First-principles data

* bismuth bromide (No. 147): PBE+D3(BJ) energy of formation -1.0 eV per atom [observed: BiBr3 (P21/c): formation enthalpy = -276 kJ/mol (at 298 K)]
* KLaSn2O6 (No. 123), uniaxial [001] strain of +1.5%: HSE06@PBE calculated smallest direct gap 3.567 eV